derived from a search for surface states (r2SCAN) run on ZnAl₂As₂Te in Pmn2₁, orthorhombic finished: share of the crystal's semilocal gap that the face keeps = 99 %
DFT (r2SCAN) run on RbYU₂O₈ in R3̄m, rhombohedral finished: density = 7.62 g/cm³, energy above competing phases = 9 meV/atom, cohesive energy = 6.55 eV/atom
DFT (r2SCAN) run on WNiPt in Imm2, orthorhombic finished: density = 17.63 g/cm³, energy above competing phases = 8 meV/atom, cohesive energy = 6.31 eV/atom, states at Fermi level = 0.54 per eV per atom
DFT (r2SCAN) run on Ti₅SiSb₃ in P6₃/mcm, hexagonal finished: density = 6.61 g/cm³, energy above competing phases = 13 meV/atom, cohesive energy = 4.62 eV/atom, states at Fermi level = 0.50 per eV per atom
DFT (r2SCAN) run on Ac₃Si₆N₁₁ in P4̄2₁m, tetragonal finished: formation energy = -1.48 eV per atom
G0W0@r2SCAN (with r2SCAN's spin-orbit coupling added) run on Bi₃ScO₆ in R3̄, rhombohedral finished: theoretical excess of the least direct gap over the band gap by G0W0 with spin-orbit coupling = 0.13 eV
DFT (PBEsol) run on Ta2OsB2 in Pmmn finished: density = 16.23 g/cm³, energy above competing phases = 114 meV/atom, states at Fermi level = 0.34 per eV per atom
r2SCAN+rVV10, against HSE06's band edges run on Cd₄ZnBe₃S₈ in P4̄, tetragonal, Cd-site Na finished: dopant acceptor level above the valence-band top = 0.49 eV, defect's deepest level, from the nearer band edge = 0.49 eV
DFT (r2SCAN) run on Zr₆Ni₁₆Si₇ G-phase finished: mean energy of a set of vacancies = 1.95 eV
DFT (r2SCAN) run on W₉Tc₁₁Zn₃Si₃₇ in P4mm, tetragonal finished: formation energy = -0.38 eV per atom
DFT (r2SCAN) run on W₂Be₃Si in P4₃32, cubic finished: shear modulus = 157 GPa, Young's modulus = 385 GPa
r2SCAN+U run on Be₂NiAl₂GeO₈ in P2₁/m, monoclinic finished: bulk modulus = 221 GPa
band alignment in G0W0 (on r2SCAN's bands) run on RbPb₂I₄Br (001) surface in I4/mcm, tetragonal, against: water (remark: about 0.5 eV less on a face of like energy; the crystal distorts in a learned potential) finished: limiting margin for splitting neutral water by G0W0 at the most stable face = 1.04 eV
r2SCAN+rVV10 run on MgTe in Pa3̄, cubic finished: volume = 30.7 Å³ per atom; vs observed: MgTe (P63mc): volume 33.00 Å³/atom (diffraction)
B3LYP run on Ba₁₃LaAcSn₁₃O₄₂ in P1, triclinic finished: density = 6.98 g/cm³, energy above competing phases = 14 meV/atom
HSE06, as a correction to r2SCAN+U+rVV10 run on TiSb(PO₄)₃ (0001) surface in R3̄, rhombohedral (remark: about 1.1 eV more on a face of like energy) finished: ionisation energy by HSE06 = 9.39 eV, electron affinity by HSE06 at the most stable face = 4.47 eV
DFT (r2SCAN) run on thiospinel CuNi₂S₄ finished: volume = 15.5 Å³ per atom
DFT (r2SCAN) run on Sn2Ir3O10 in Cmmm finished: formation energy = -1.28 eV per atom
r2SCAN+rVV10 run on K₃SiPo₃ in C2/c, monoclinic finished: volume = 38.3 Å³ per atom
DFT (r2SCAN) run on NaBa₂Sr₂SiS₄ in P4̄2m, tetragonal finished: formation energy = -1.92 eV per atom
DFT (r2SCAN) run on Ba₂Sr₄Y₃W₆N₁₈ in C2/m, monoclinic finished: surface energy of the lowest termination of the easiest face = 0.49 J/m², work function of the lowest termination of the easiest face = 0.90 eV
DFT (r2SCAN) run on Na₈GdGa₆Ge₅O₂₄(CH₄)(BH₄) in P2, monoclinic finished: bulk modulus = 34 GPa
r2SCAN+rVV10 run on Sb₄Si₃O₁₂ in I4̄3d, cubic finished: shear modulus = 51 GPa, Young's modulus = 112 GPa
DFT (r2SCAN) run on Hf₂Sn in C2/m, monoclinic finished: shear modulus = 52 GPa, Young's modulus = 136 GPa
DFT (r2SCAN) run on L10 PdCd (100) surface finished: work function = 3.97 eV
r2SCAN+rVV10 run on Lu₂S₃ in R3̄c, rhombohedral finished: volume = 23.4 Å³ per atom
DFT (r2SCAN) run on Ca₂Rh₂Hg in Immm, orthorhombic finished: density = 7.54 g/cm³, energy above competing phases = 52 meV/atom, cohesive energy = 3.56 eV/atom, states at Fermi level = 0.50 per eV per atom
DFT (r2SCAN) run on KNi₂Ga₄ in P4/mmm, tetragonal finished: volume = 19.3 Å³ per atom
DFT (r2SCAN) run on Sr₃GeO in R3̄, rhombohedral (remark: the magnetic order is undecided) finished: largest atomic moment = 0.11 μB, magnetisation = 0.00 T, size of the spin polarisation at Fermi level = 94 %
r2SCAN+rVV10 run on Ba2Sr2O(O2)3 in Pmma finished: shear modulus = 38 GPa, Young's modulus = 98 GPa
DFT (r2SCAN) run on InAlF₄ (001) surface in I4/mcm, tetragonal finished: surface energy = 0.10 J/m²
optB86b-vdW run on InI in Cmcm finished: formation energy = -0.49 eV per atom; vs observed: formation enthalpy -116 kJ/mol (orthorhombic)